Simulation summary

CdZn2SSe2 (P3m1) by LDA => cell volume per atom 23 A^3/atom
LaNiCoGe2 (I-4m2) by RPBE (remark: doubtful: it includes the strain energy of another functional's geometry) => formation energy per atom -0.5 eV per atom
B2 CoFe, -3.6% (001) biaxial strain by MEAM (force field) (remark: without LO-TO splitting) => top zone-centre optical mode 300 cm^-1
Si3As4 (P31c), -2.4% (0001) biaxial strain by PET-MAD-S 1.6+D3(BJ) (machine-learned potential) => cell volume per atom 22 A^3/atom
Li4NaF5 (I4/mmm) by PBEsol => crystal density 2.648 g/cm^3, mean nearest-neighbor separation 1.969 Å, lattice parameter a 2.984 Å, cell parameter along the c axis 20.53 Å, mean distance between the sodium site and the 4 closest atoms 2.110 Å
Ir6PbGe (P-6m2) by SevenNet-l3i5 (machine-learned potential) (remark: without LO-TO splitting) => top zone-centre optical mode 157 cm^-1
Mg2Pb2Se3Te (P3m1) by PET-MAD-S 1.6 (machine-learned potential) => cell volume per atom 34 A^3/atom
LuFe6Ge3Si3 (P-6m2), +2.4% uniaxial strain along [0001] by PBEsol (remark: doubtful) => strain energy E_s 6.376 meV/atom
silver chromium disulfide (R3m), (0001)-plane biaxial strain: +2%, cell clamped out of plane by PBE+U => maximum atom-resolved spin moment 3.330 μB, strain energy E_s 6.564 meV/atom, average in-plane normal stress (+ tensile, − compressive) 2.744 GPa [expt.: AgCrS2 (R3m): ordered moment 2.66 μB (for Cr, at 1.5 K, by neutron diffraction, on a powder)]
BVO4 (I-4), -0.8% uniaxial strain along [110] by PET-MAD-S 1.6 (machine-learned potential) => cell volume per atom 13 A^3/atom
indium monotelluride (C2/m), external pressure of 1.5 GPa by LDA (remark: doubtful: it includes the strain energy of another functional's geometry) => enthalpy relative to the R3m phase -45.71 meV/atom
cubic indium nitride by HSE06 => calculated band gap E_g 0.3 eV [expt.: band gap 0.61 eV (zincblende, direct)]
Sc2ZrAs2S2 (Pmmm), -1.5% (010) biaxial strain by LDA => density of states within about 0.2 eV of the Fermi energy 0.380 states/eV per atom, strain energy E_s 7.951 meV/atom, average in-plane normal stress (+ tensile, − compressive) -4.464 GPa
ZrTiSi4 (F222), applied [010]–[100] shear of +3.38% by PET-OMat-S (machine-learned potential) => strain energy E_s 4.863 meV/atom, shear stress component 2.907 GPa
MnCo2Au (Pmm2) by PBEsol => net magnetization 1.7 μB/atom
WHf2ReS5Se3 (Pm) by r²SCAN+D3(BJ) => cell volume per atom 21 A^3/atom
1:2 ordered perovskite barium magnesium niobate by PBEsol => calculated minimum direct energy gap 3.040 eV
MnPdPtNi (Pmmm) by PBE => formation energy per atom -0.2 eV per atom
AuO2 (I41/amd) by PBE (remark: doubtful: it includes the strain energy of another functional's geometry) => energy difference ΔE with respect to the Fd-3m phase -14.14 meV/atom
CuAlW2O8 (P2) by PBE+U (remark: doubtful) => directional harmonic mean hole mass ⟨1/m_h*⟩⁻¹ 2.412 m0
Ni2GeSi (Pmc21), +1.5% (001) biaxial strain by LDA => cell volume per atom 12 A^3/atom
AgThCuS3 (Cmcm), using the KThCuS3 cell parameters by PBEsol (remark: without LO-TO splitting) => top zone-centre optical mode 301 cm^-1
HfZrNb2O8 (Amm2), -2% (001) biaxial strain by r2SCAN (remark: doubtful: the average over energy may be far from the value at the Fermi level itself, and can even change the other way) => density of states within about 0.4 eV of the Fermi energy 0.585 states/eV per atom
InGaN2 (Cm) by GLLB-SC => directional harmonic mean hole mass ⟨1/m_h*⟩⁻¹ 0.253 m0